DFT results

tetragonal BaIr$_2$BAs (space group I4mm), +5.4% shear strain between [110] and [001]
functional: AM05
D(E) averaged from about 0.2 eV below to about 0.2 eV above E$_F$: 0.285 states/eV per atom

1T-niobium disulfide
functional: rVV10
D(E) averaged from about 0.2 eV below to about 0.2 eV above E$_F$: 0.652 states/eV per atom
average Fermi velocity: 4.136 10⁵ m/s

Sc2AuIn3 (space group P3m1)
functional: r2SCAN
D(E) averaged from about 0.2 eV below to about 0.2 eV above E$_F$: 0.216 states/eV per atom

cubic In$_7$Te (space group Fm$\bar{3}$m)
functional: HSE06
remark: doubtful: the k-mesh, or the interpolation on it, may be too coarse
D(E) averaged from about 0.2 eV below to about 0.2 eV above E$_F$: 0.392 states/eV per atom

LaGa2Si2 (space group P-3m1)
functional: BEEF-vdW
D(E) averaged from about 0.2 eV below to about 0.2 eV above E$_F$: 0.402 states/eV per atom

Mn3Sn (space group Pm-3n)
functional: r2SCAN+rVV10
remark: not the ground state
D(E) averaged from about 0.2 eV below to about 0.2 eV above E$_F$: 0.595 states/eV per atom
spin polarization P close to the Fermi level: -65.57 %
largest local magnetic moment (spin contribution): 3.811 μ_B
ΔE (vs. P63/mmc phase): 32.51 meV per atom
expt.: Mn3Sn (hexagonal, AB-stacked breathing kagome, P63/mmc): ordered moment 3 μB (for Mn, neutron diffraction)

hexagonal Nb$_4$PbGaC$_2$ (space group P$\bar{6}$m2)
functional: WC
D(E) averaged from about 0.2 eV below to about 0.2 eV above E$_F$: 0.470 states/eV per atom

orthorhombic TiHf$_2$TaSi$_4$ (space group Pmmm), +1.5% uniaxial strain along [100]
functional: PBEsol
D(E) averaged from about 0.2 eV below to about 0.2 eV above E$_F$: 0.524 states/eV per atom
E$_{strain}$: 1.732 meV per atom
axial stress under uniaxial loading (tensile positive): 2.339 GPa

hexagonal CuIn$_6$Sb$_2$ (space group P$\bar{6}$2m)
functional: revTPSS
remark: doubtful
D(E) averaged from about 0.2 eV below to about 0.2 eV above E$_F$: 0.462 states/eV per atom

cubic SrVS$_3$ (space group Pm$\bar{3}$m), on the lattice of SrSiS3
functional: LDA
D(E) averaged from about 0.2 eV below to about 0.2 eV above E$_F$: 0.556 states/eV per atom
largest local magnetic moment (spin contribution): 0.000 μ_B

orthorhombic PdNiCuSn (space group Pmmm), +3.6% shear strain between [001] and [010]
functional: LDA
D(E) averaged from about 0.2 eV below to about 0.2 eV above E$_F$: 0.422 states/eV per atom
average Fermi velocity: 5.956 10⁵ m/s
E$_{strain}$: 3.553 meV per atom
stress in shear: 2.391 GPa

Ti2Co3Al (space group P4/mmm)
functional: LDA
D(E) averaged from about 0.2 eV below to about 0.2 eV above E$_F$: 1.174 states/eV per atom
largest local magnetic moment (spin contribution): 0.000 μ_B

Cd2PtSn (space group Cmc21), +1% uniaxial strain along [001]
functional: r2SCAN
D(E) averaged from about 0.2 eV below to about 0.2 eV above E$_F$: 0.328 states/eV per atom
E$_{strain}$: 0.386 meV per atom
axial stress under uniaxial loading (tensile positive): 0.760 GPa

monoclinic Ag$_7$Bi$_3$ (space group C2/m)
functional: HSE06
D(E) averaged from about 0.2 eV below to about 0.2 eV above E$_F$: 0.304 states/eV per atom

orthorhombic RhAuCu$_4$ (space group Pmmm), +3% biaxial strain in the (001) plane
functional: optPBE-vdW
D(E) averaged from about 0.2 eV below to about 0.2 eV above E$_F$: 0.720 states/eV per atom

Mg4PdAg2 (space group R-3m)
functional: PBEsol
D(E) averaged from about 0.2 eV below to about 0.2 eV above E$_F$: 0.355 states/eV per atom
Hill-averaged shear modulus G$_H$: 28.06 GPa
Hill-averaged Young's modulus: 73.56 GPa
single-crystal elastic constant C11: 106.7 GPa
single-crystal elastic constant C12: 52.24 GPa
single-crystal elastic constant C13: 42.07 GPa

rhombohedral HfTi$_3$C$_3$Si (space group R3m), -0.5% uniaxial strain along [0001]
functional: r2SCAN
D(E) averaged from about 0.2 eV below to about 0.2 eV above E$_F$: 0.262 states/eV per atom
E$_{strain}$: 0.296 meV per atom
axial stress under uniaxial loading (tensile positive): -1.595 GPa

cubic HgSnBi$_2$ (space group Fm$\bar{3}$m)
functional: PBEsol+D3
D(E) averaged from about 0.2 eV below to about 0.2 eV above E$_F$: 0.665 states/eV per atom
average Fermi velocity: 8.119 10⁵ m/s

PtRh3Al4 (space group Im-3m)
functional: HISS
D(E) averaged from about 0.2 eV below to about 0.2 eV above E$_F$: 0.344 states/eV per atom

hexagonal CaPdAs (space group P$\bar{6}$m2)
functional: r2SCAN
D(E) averaged from about 0.2 eV below to about 0.2 eV above E$_F$: 0.443 states/eV per atom
average Fermi velocity: 6.447 10⁵ m/s
Hill-averaged shear modulus G$_H$: 28.64 GPa
Hill-averaged Young's modulus: 76.02 GPa
single-crystal elastic constant C11: 154.5 GPa
single-crystal elastic constant C12: 95.42 GPa

NiAs-type IrSn, at 12 GPa
functional: r2SCAN+rVV10
D(E) averaged from about 0.2 eV below to about 0.2 eV above E$_F$: 0.336 states/eV per atom
average Fermi velocity: 8.970 10⁵ m/s

monoclinic BaTi$_2$AlO$_6$ (space group Cm)
functional: AM05
D(E) averaged from about 0.2 eV below to about 0.2 eV above E$_F$: 0.319 states/eV per atom
spin polarization P close to the Fermi level: 73.38 %
largest local magnetic moment (spin contribution): 0.618 μ_B

tetragonal Fe$_2$NiPt (space group P4/mmm)
functional: SCAN+rVV10
D(E) averaged from about 0.2 eV below to about 0.2 eV above E$_F$: 0.586 states/eV per atom
average Fermi velocity: 5.064 10⁵ m/s
spin polarization P close to the Fermi level: -51.96 %
largest local magnetic moment (spin contribution): 3.039 μ_B

tetragonal MgScIn$_6$ (space group P4/mmm)
functional: SOGGA11
D(E) averaged from about 0.2 eV below to about 0.2 eV above E$_F$: 0.601 states/eV per atom